First-principles data

* CuNbO3 in C2/m: PBEsol lowest zone-center optical phonon frequency (negative if imaginary) 35.93 1/cm
* AlBN2 in Pm: rev-vdW-DF2 average volume per atom 9.5 Å3/atom
* Pb5Sn3 in R3m: HSE06 formation energy per atom 0.18 eV per atom
* In4PAsSb2 in Pmm2, at 1.5 GPa: PBEsol lowest zone-center optical phonon frequency (negative if imaginary) 29.41 1/cm
* Zr2N in P42/mnm: SevenNet-0 (machine-learned potential) average volume per atom 16.4 Å3/atom
* Mg2C3 in C2/m: HSE06 lowest zone-center optical phonon frequency (negative if imaginary) 234.3 1/cm
* Cd2Zn3S5 in Imm2: PBEsol (remark: without LO-TO splitting) highest phonon wavenumber at q = 0 (without LO–TO splitting) 326 1/cm
* W3Mo in Cmmm: r²SCAN lowest zone-center optical phonon frequency (negative if imaginary) 98.48 1/cm
* CuInO2 in C2/m: PET-OMAD-S (machine-learned potential) average volume per atom 13.7 Å3/atom [measured: CuInO2 (R-3m): volume 13.60 Å³/atom (diffraction)]
* Li3WO3F3 in R3: HSE06 (remark: without LO-TO splitting) highest phonon wavenumber at q = 0 (without LO–TO splitting) 971 1/cm
* K2Au2ICl3 in Cm: r²SCAN low-frequency dielectric constant 4.3
* TiRh4 in I4/mmm: LDA formation energy per atom -0.27 eV per atom
* K2ZnGeCl6 in R3: PBEsol (remark: doubtful: two programs disagree under PBEsol) calculated lowest direct bandgap 3.473 eV
* cristobalite-type AlPO4 in I-4, -2% biaxial strain in the (001) plane: HSE06 lattice parameter along the a axis 4.986 Å, lattice parameter c 7.471 Å, density 2.181 g/cm³, average nearest-neighbor distance ⟨dNN⟩ 1.555 Å, shortest P–X distance (X in the first shell) 1.519 Å, distance from phosphorus to the furthest atom in its first coordination sphere 1.519 Å [measured: unstrained AlPO4 (berlinite, P3121): density 2.64 g/cm³ (natural crystal)]
* Ga2SbSe in C2/m: HISS N(E) within ~0.4 eV of EF 0.284 states/eV per atom
* AgCu2SbSe4 in I-42m: LDA N(E) within ~0.2 eV of EF 0.177 states/eV per atom
* B2CTe in I-42d: MACE-MPA-0 (machine-learned potential) (remark: without LO-TO splitting) highest phonon wavenumber at q = 0 (without LO–TO splitting) 659 1/cm
* Mn2Ge in P63/mmc, +4.5% shear strain between [0001] and [11-20]: PBEsol (remark: without LO-TO splitting) highest phonon wavenumber at q = 0 (without LO–TO splitting) 307 1/cm
* Rb2YScSe3S in Pm: SCAN (remark: doubtful: it includes the strain energy of another functional's geometry) mixing enthalpy with respect to P2/m Rb2YScSe4 and P2/m Rb2YScS4 1.579 meV/atom
* Mg2Cd4ZnSe7 in R3m: r²SCAN (remark: without LO-TO splitting) highest phonon wavenumber at q = 0 (without LO–TO splitting) 321 1/cm
* GaBNAs in P-6m2: rev-vdW-DF2 second-order elastic constant C44 6.40 GPa, Poisson's ratio from the Hill-averaged bulk and shear moduli 0.252
* Ca6InGaO2 in Fm-3m, at 4 GPa: PBEsol average volume per atom 20.4 Å3/atom
* AsP3 in R3: PBEsol (remark: doubtful) low-frequency dielectric constant 22.7
* BaGeO3 in R-3, -0.5% biaxial strain in the (11-20) plane: HSE06 calculated lowest direct bandgap 5.390 eV
* ZrTi2O in Cmmm: r²SCAN average volume per atom 14.8 Å3/atom
* HfO2 in Pca21: LDA calculated bandgap energy 4.31 eV [measured: HfO2 (phase not stated): band gap 5.68 eV (approximate value)]
* CsNa2Bi in Fm-3m: AM05 (remark: without LO-TO splitting) highest phonon wavenumber at q = 0 (without LO–TO splitting) 121 1/cm
* TiMoGe4 in C2/m: PBEsol N(E) within ~0.2 eV of EF 0.350 states/eV per atom, direction-averaged Drude plasma frequency 4.625 eV, (ρλ)_avg over directions 14.69 10⁻¹⁶ Ω m²
* CsLiCdF6 in P312: r2SCAN+D3(BJ)-ATM average volume per atom 17.9 Å3/atom
* MnGa4 in Im-3m: r²SCAN magnetic moment per atom 0.00 Bohr magnetons per atom
* SiBr2Cl in C2/m, at 0.5 GPa: evGW@r2SCAN calculated bandgap energy 7.60 eV
* Cu3Au-type VPt3: SCAN magnetic moment per atom 0.39 Bohr magnetons per atom [measured: saturation moment per atom 0.0253 μB (Cu3Au type, atomically ordered)]